Calculated properties

Calculations on Y3InC (Pm-3m) (-2.4% biaxial strain in the (110) plane) with PET-OMat-S (machine-learned potential) (remark: without LO-TO splitting) yield a highest optical phonon frequency at Γ of 383 cm^-1.
With MACE-MPA-0 (machine-learned potential), we obtain for BaH4Sr (P4/mmm, #123) (remark: without LO-TO splitting) a highest optical phonon frequency at Γ of 980 cm^-1.
Calculations on Hg3SSeTe (P3m1, #156) (lattice parameters set to Cd3SSeTe values) with Stillinger-Weber (force field) (remark: without LO-TO splitting) yield a highest optical phonon frequency at Γ of 331 cm^-1.
With MACE-MPA-0 (machine-learned potential), we obtain for Al2Mg (Fd-3m, #227) (remark: without LO-TO splitting) a highest optical phonon frequency at Γ of 302 cm^-1.
Calculations on a two-dimensional crystal of SnTaTe4 (biaxial strain ε_∥ = +3%) with r²SCAN (remark: without LO-TO splitting) yield a highest optical phonon frequency at Γ of 162 cm^-1.
Calculations on Cs2TiCl6 (Fm-3m) (at 1.5 GPa) with PET-OMat-S+D3(BJ) (machine-learned potential) (remark: without LO-TO splitting) yield a highest optical phonon frequency at Γ of 324 cm^-1.
With GFN1-xTB (tight binding), we obtain for Ni3PdSi4 (Pm, #6) (remark: doubtful: it relaxed to a cell whose proportions differ from the given one's by over 8%; without LO-TO splitting) a highest optical phonon frequency at Γ of 320 cm^-1.
With PET-MAD-S 1.6 (machine-learned potential), we obtain for AsCu4Sb (P4mm, #99) (remark: without LO-TO splitting) a highest optical phonon frequency at Γ of 209 cm^-1.
Calculations on β-Si3N4 (P63/m) (started as P63/m) with PBEsol (remark: without LO-TO splitting) yield a highest optical phonon frequency at Γ of 1040 cm^-1. Experiment gives it a highest zone-centre phonon of 1045 cm⁻¹ (beta, ceramic, 300 K, micro-Raman).
Calculations on AlInNSb (P3m1, #156) with PET-OMat-S (machine-learned potential) (remark: without LO-TO splitting) yield a highest optical phonon frequency at Γ of 642 cm^-1.
With PET-OMat-S+D3(BJ) (machine-learned potential), we obtain for a sheet of Hf2S3Se (+0.75% uniaxial strain in its plane, at right angles to a shortest lattice vector) (remark: without LO-TO splitting) a highest optical phonon frequency at Γ of 315 cm^-1.
With PBEsol, we obtain for B2MgS6Sr2 (C2/m, #12) (remark: without LO-TO splitting) a highest optical phonon frequency at Γ of 862 cm^-1.
With PBEsol, we obtain for AlIMgSe2 (P2/m, #10) (remark: without LO-TO splitting) a highest optical phonon frequency at Γ of 374 cm^-1.
With PBEsol, we obtain for C4NbTa3 (Cmmm, #65) (remark: without LO-TO splitting) a highest optical phonon frequency at Γ of 684 cm^-1.
With MACE-MPA-0 (machine-learned potential), we obtain for CsLuMn2O6 (P-6m2, #187) (remark: without LO-TO splitting) a highest optical phonon frequency at Γ of 701 cm^-1.
With PET-MAD-S 1.6 (machine-learned potential), we obtain for Ti4PdPt3Si4 (P-43m) (remark: without LO-TO splitting) a highest optical phonon frequency at Γ of 375 cm^-1.
With PET-OMat-S (machine-learned potential), we obtain for AlIn4N6Sc (P3m1, #156) (remark: without LO-TO splitting) a highest optical phonon frequency at Γ of 715 cm^-1.
With PET-OMAD-S (machine-learned potential), we obtain for Ag2Li (P-3m1, #164) (remark: without LO-TO splitting) a highest optical phonon frequency at Γ of 373 cm^-1.
With GFN1-xTB (tight binding), we obtain for Ge3Si (P-6m2, #187) (remark: without LO-TO splitting) a highest optical phonon frequency at Γ of 370 cm^-1.
With rev-vdW-DF2, we obtain for CdCl2-type Cl2Ni (ε_biax = -1% in the (0001) plane) (remark: without LO-TO splitting) a highest optical phonon frequency at Γ of 263 cm^-1.
Calculations on Al3P3N8 (R-3m) with PET-OMAD-S (machine-learned potential) (remark: without LO-TO splitting) yield a highest optical phonon frequency at Γ of 968 cm^-1.
With PBEsol, we obtain for Br6OsRb2 (Fm-3m, #225) (remark: without LO-TO splitting) a highest optical phonon frequency at Γ of 222 cm^-1.
Calculations on Cd3SSe2 (I-4m2, #119) with r²SCAN (remark: without LO-TO splitting) yield a highest optical phonon frequency at Γ of 258 cm^-1.
Calculations on C2CoNi (P4/mmm, #123) with MACE-MPA-0 (machine-learned potential) (remark: without LO-TO splitting) yield a highest optical phonon frequency at Γ of 394 cm^-1.